Calculated properties

r²SCAN+D3(BJ) run on Au5HCl4 in #139, at p = 3 GPa finished: volume = 21 Å³ per atom
PBE+D3(BJ) run on monoclinic InSe in C2/m, +2.25% uniaxial strain along [010], other dimensions held finished: theoretical smallest direct gap = 0.934 eV [experimental value: unstrained InSe (hexagonal layered): smallest direct gap 1.4 eV]
LDA run on MnPS3 in #12 finished: theoretical band gap = 0.8 eV [experimental value: optical gap 3.0 eV (monoclinic)]
rigid-ion Morse (force field) run on clinoenstatite (MgSiO3) in P21/c, +2.4% uniaxial strain along [100] finished: energy relative to the unstrained cell = 3.230 meV/atom, uniaxial stress, positive in tension = 4.071 GPa
PBE run on YScSb4 in #38, at p = 0.5 GPa finished: lattice constant a = 4.395 Å, lattice constant b = 4.303 Å, lattice constant c = 16.40 Å, density = 6.646 g/cm³, mean distance to the nearest neighbour = 3.113 Å, shortest distance from Sb to its first shell of neighbours = 3.076 Å
r2SCAN run on PbVNAs in P3m1 finished: density of states within about 0.2 eV of the Fermi level = 0.414 states/eV per atom, mean Fermi velocity = 6.557 10⁵ m/s, spin polarisation near the Fermi level = 27.13 %, largest spin moment on one atom = 1.405 μB
PBE run on Fe9Au2Zn in #47 finished: largest spin moment on one atom = 2.750 μB
revPBE run on lonsdaleite (C) in #194 finished: theoretical smallest direct gap = 5.016 eV [experimental value: C (diamond, Fd-3m): smallest direct gap 7.02 eV (single crystal, 295 K, type IIb, optical)]
LDA run on Fe2Pt3Pd3 in #99 finished: theoretical band gap = 0.0 eV
LDA run on Y3BiO4Se2 in #38, +1% (010) biaxial strain, out-of-plane dimension fixed finished: energy relative to the unstrained cell = 2.302 meV/atom, mean in-plane stress, positive in tension = 2.120 GPa
PET-OMat-S (machine-learned potential) run on zinc-blende AlAs in F-43m, +2.25% biaxial strain in the (001) plane finished: energy relative to the unstrained cell = 7.471 meV/atom, mean in-plane stress, positive in tension = 2.256 GPa
LDA run on WVSe4 in #187, ε_[1-100] = -2.25%, uniaxial finished: density of states within about 0.2 eV of the Fermi level = 0.394 states/eV per atom, spin polarisation near the Fermi level = -14.74 %, largest spin moment on one atom = 0.596 μB
HSE06 run on CrSBr, nanosheet finished: largest spin moment on one atom = 3.054 μB
PET-OMat-S (machine-learned potential) run on GeSiCSn in #160, -3% (0001) biaxial strain, out-of-plane dimension fixed finished: energy relative to the unstrained cell = 24.78 meV/atom, mean in-plane stress, positive in tension = -7.396 GPa
PBEsol run on Al3PAsSb in P3m1, -4.5% biaxial strain in the (0001) plane finished: volume = 22 Å³ per atom
GFN1-xTB (tight binding) run on ordered PtS0.5Se1.5 in #11, ε_[001] = -1%, uniaxial (remark: doubtful: it relaxed to a cell whose proportions differ from the given one's by over 8%) finished: theoretical band gap = 0.0 eV
r2SCAN run on MnP-type NiSi in #62, -1% (001) biaxial strain finished: density of states within about 0.2 eV of the Fermi level = 0.246 states/eV per atom, energy relative to the unstrained cell = 2.620 meV/atom, mean in-plane stress, positive in tension = -3.610 GPa
PET-MAD-S 1.6 (machine-learned potential) run on InAl5P6 in Pmm2 finished: elastic Debye temperature = 469.5 K
LDA run on ordered NaCl0.5Br0.5 in #166, using the Ag2ClBr cell parameters finished: elastic constant C33 = 57.18 GPa, elastic constant C44 = 30.07 GPa, Poisson's ratio (Hill average) = 0.300, longitudinal speed of sound in a polycrystal = 4.584 km/s, transverse speed of sound in a polycrystal = 2.450 km/s, elastic Debye temperature = 297.9 K
PBE+D3(BJ) run on MgAl2SiO6 in P-3m1, -1.5% biaxial strain in the (0001) plane finished: hole mass (harmonic mean over directions) = 1.239 m_e, energy relative to the unstrained cell = 6.342 meV/atom, mean in-plane stress, positive in tension = -6.806 GPa
HSE06 run on wurtzite AlN in #186 finished: theoretical band gap = 5.7 eV [experimental value: band gap 5.9 eV (wurtzite, 300 K)]
PBEsol run on YScInN3 in Imm2, -0.8% biaxial strain in the (001) plane finished: longest distance from Y to its first shell of neighbours = 2.368 Å, strain normal to the (001) plane = 0.497 %
PBE run on Tl6AsSbO6 in #8, at p = 2 GPa finished: theoretical smallest direct gap = 1.260 eV
PBEsol+D3(BJ) run on GaAl2N3 in #36 finished: theoretical smallest direct gap = 3.421 eV [experimental value: GaAl2N3 (alloy, P63mc): band gap 4.87 eV (film, optical transmittance and reflectance)]